DFT results

According to r2SCAN+SOC, ordered Hf0.5Ti0.5CoB3 (space group C2/m, monoclinic) (under 10 GPa pressure) has a density of states within about 0.4 eV of the Fermi energy of 0.219 states/eV per atom.
At the LDA level, S3SeSn7Te3 (space group R3m, rhombohedral) (remark: doubtful: it includes the strain energy of another functional's geometry) shows an E_form of -0.5 eV/atom.
According to PBEsol, Al5HfMn2 (space group I4/mmm, tetragonal) has a density of states within about 0.4 eV of the Fermi energy of 0.432 states/eV per atom and a maximum local spin moment of 2.172 μB.
At the SOGGA level, C18H12CuS12 (space group P-1, triclinic) shows a density of states within about 0.4 eV of the Fermi energy of 0.138 states/eV per atom.
According to r²SCAN, IrMg3O6 (space group R-3, rhombohedral) (-1% equibiaxial strain in (0001)) has a cell volume per atom of 11 Å^3/atom.
According to PET-OMAD-S (machine-learned potential), Ti2GaC (space group R3m) has an E_form of -0.8 eV/atom.
According to r2SCAN+D3(BJ), ordered In0.125Ga0.875Se0.625S0.375 (space group P3m1, trigonal) (-3% equibiaxial strain in (0001)) has an effective mass of electrons of 0.66 m₀.
According to SevenNet-0 (machine-learned potential), Ce2RhCuGe4 (space group Amm2) (remark: without LO-TO splitting) has a highest Γ-point phonon frequency of 246 cm-1.
At the r²SCAN level, Ca2Ga3Hg4Mg (space group P-4m2, tetragonal) shows a cell volume per atom of 23 Å^3/atom.
According to r2SCAN+rVV10, CuFePd3 (space group Cmcm, orthorhombic) has a net magnetic moment μ of 0.8 μB per atom.
According to evGW0@r2SCAN, PbS4Te2Zn5 (space group R3, rhombohedral) has an optical absorption threshold at 10 per micron of 3.772 eV, a power reflection coefficient at 589 nm of 19.86 %, a n(589 nm) of 2.608, an optical constant k at λ = 589 nm of 0.000, a n(193 nm) of 2.350 and an optical constant k at λ = 193 nm of 1.888.
Measurements on CoIn2 (CuMg2 type, Fddd) at ambient pressure find a density of 8.68 g/cm³. Measurements on CoIn2 (Fddd) find a = 5.282, b = 9.402, c = 17.846 Å (diffraction, on the paper's own axes). At the r²SCAN level, CoIn2 (space group Fddd, orthorhombic) (under 2.5 GPa pressure) shows a lattice parameter a of 5.129 Å, a lattice constant b of 9.390 Å, a c of 17.54 Å, a density of 9.074 g cm⁻³, an average nearest-neighbor distance of 2.638 Å and a shortest center-to-vertex distance in the Co coordination polyhedron of 2.632 Å.